Calculated properties

* Ba₂O₆RuTa (space group P4/mmm, no. 123): PBEsol volume per atom 13.2 Å^3/atom
* AsGaInN (space group Pmm2, no. 25): PBE bulk modulus B0 81 GPa
* Ge₅N₈Sn (space group R-3m, no. 166): PBE+D3(BJ) me* 0.18 m0
* α-trisilicon tetranitride, ε_biax = -0.75% in the (0001) plane: PBE (remark: doubtful) mh* (harmonic average over directions) 1.462 m0
* hcp elemental ruthenium: RPBE density of states within about 0.2 eV of the Fermi energy 0.839 states/eV per atom, mean magnitude of the group velocity on the Fermi surface 6.541 10⁵ m/s
* murashkoite (iron(III) phosphide), strained +3.38% in shear between [010] and [001]: PBEsol maximum spin magnetic moment on a single atom 0.591 μ_B, energy relative to the unstrained structure 6.482 meV/atom, shear stress component 5.523 GPa [experiment: unstrained FeP (MnP-type orthorhombic, helimagnetic, Pnma): ordered moment = 0.46 μB (for Fe, neutron diffraction)]
* GeBiSbTe4 (space group R3m), -1% biaxial strain in the (0001) plane: LDA (remark: doubtful) density of states within about 0.2 eV of the Fermi energy 0.232 states/eV per atom
* Al₂GaN₆Y₃ (space group P3m1, no. 156): HSE06@PBE calculated lowest direct bandgap 2.765 eV
* O₆Pb₂SnZr (space group P4/mmm, no. 123): PBE calculated lowest direct bandgap 2.473 eV
* Cd₂OS (space group P4/mmm, no. 123): vdW-DF-C09 density of states within about 0.2 eV of the Fermi energy 0.013 states/eV per atom
* ScGaAl2N4 (space group P4mm), -3% uniaxial strain along [100]: PBEsol energy relative to the unstrained structure 12.29 meV/atom, σ_uniaxial (tensile > 0) -14.19 GPa
* FeB-type TiSi (space group Pnma), +0.8% uniaxial strain along [001]: PBEsol first-shell Ti bond distance (max.) 2.748 Å, avg. transverse strain εT -0.171 %
* SnGeSe2 (space group P4/mmm): PET-OMAD-S (machine-learned potential) ΔHf -0.31 eV per atom
* H2ZnO2, sheet, +2% biaxial strain in its plane: PBE calculated band gap Eg 2.34 eV
* Ge₂SeSn₂Te₃ (space group Cm, no. 8), ε_[001] = -0.8%, uniaxial: PBE volume per atom 29.5 Å^3/atom
* InN₅Sc₄ (space group R-3m, no. 166), ε_biax = -3% in the (0001) plane: PBEsol (remark: doubtful) energy relative to the unstrained structure 33.14 meV/atom